Calculated properties

r2SCAN+U fit to orders gives the rubidium chromium fluoride RbCrF3 in P3121, no. 152 (transition: Curie) a Curie-Weiss temperature by the fit to orders of 135 K, a magnon bandwidth by the fit to orders of 33 meV and a spin-wave stiffness by the fit to orders of 34 meV Å². In experiments on RbCrF3 (phase not stated), the Curie-Weiss temperature is 0 K (fitted 60-570 K).
LDA gives the strontium rhodium hydride SrRhH7 in R3m, no. 160 a volume of 10.9 Å³/atom.
r2SCAN+rVV10 predicts that the cesium telluride Cs2Te2 in Pbam, no. 55 has a bulk modulus of 16 GPa.
PBE predicts that the iron chloride FeCl3 in R-3, no. 148 has a largest atomic moment of 3.77 μB, a magnetisation of 0.00 T and a lead of parallel spins over the best other order of -45 meV per magnetic atom. In experiments on FeCl3 (R-3), the ordered moment is 4.3 μB (for Fe, 4.2 K, neutron diffraction).
r2SCAN+U+rVV10 gives the rubidium sodium manganese oxide RbNaMn2O4 in C2/m, no. 12 a volume of 12.2 Å³/atom.
r2SCAN gives the calcium thorium manganese silicide Ca2ThMn4Si4 in Immm, no. 71 a net magnetic moment of 0.00 μB/atom.
PBE predicts that intermetallic ScNiAl2 in Cmcm, no. 63 has a bulk modulus of 106 GPa.
r2SCAN predicts that Na4Al3Ti3O12Cl in P1 has a density of 2.83 g/cm³, an energy above competing phases of 104 meV/atom and a cohesive energy of 5.68 eV/atom.
r2SCAN+rVV10 gives Sc2ClF5 in Pm, no. 6 a formation energy of -3.93 eV/atom.
r2SCAN predicts that the barium niobium phosphide BaNb2P2 in I4/mmm, no. 139 has a net magnetic moment of 0.00 μB/atom.
a learned potential, which relaxed it where DFT didn't predicts that Ti7Ta2C6 in R-3 has a volume, as a learned potential alone relaxes it of 12.15 Å³ per atom, a formation energy, as a learned potential alone relaxes it of -0.771 eV per atom and an energy above rivals, as a learned potential alone relaxes it of 50 meV per atom.
r2SCAN gives Ba2Pb(AsO4)2 in R-3m, no. 166 a density of 6.30 g/cm³, an energy above competing phases of 11 meV/atom and a cohesive energy of 4.88 eV/atom.
LDA predicts that Ba2HgO2I2 in C2/m, no. 12 has a formation energy of -1.98 eV/atom.
r2SCAN gives NaPa(AsO4)2 in I-4 a density of 6.31 g/cm³, an energy above competing phases of -10 meV/atom and a cohesive energy of 5.20 eV/atom.
r2SCAN+rVV10 predicts that Rb3Lu2Cl9 in P-3m1 has a formation energy of -2.53 eV/atom.
r2SCAN+U predicts that Ba3FeRuO7 in I4mm has a formation energy of -2.35 eV/atom.
r2SCAN+rVV10 predicts that Zn2MnPd2O8 in C2/m has a density of 6.25 g/cm³, an energy above competing phases of 42 meV/atom and a cohesive energy of 4.18 eV/atom.
r2SCAN gives B2O3 in Fdd2, no. 43 a net magnetic moment of 0.00 μB/atom.
PBE predicts that the magnesium nickel chloride MgNi2Cl6 in Fdd2, no. 43 has a net magnetic moment of 0.00 μB/atom.
rev-vdW-DF2 gives PdGeI6 in R3, no. 146 a formation energy of -0.19 eV/atom.
PBE predicts that intermetallic NbAu2 in P6/mmm, no. 191 has a net magnetic moment of 0.00 μB/atom.
r2SCAN+U gives TlBa2UO6 in Fm-3m a formation energy of -2.81 eV/atom.
r2SCAN predicts that the rubidium sodium vanadium oxide Rb2NaVO4 in P-421m, no. 113 has a volume of 19.2 Å³/atom.
r2SCAN+U predicts that the lanthanum cobalt ruthenium oxide La2CoRuO6 in R-3, no. 148 has a largest atomic moment of 2.56 μB, a magnetisation of 0.00 T and a lead of parallel spins over the best other order of -13 meV per magnetic atom.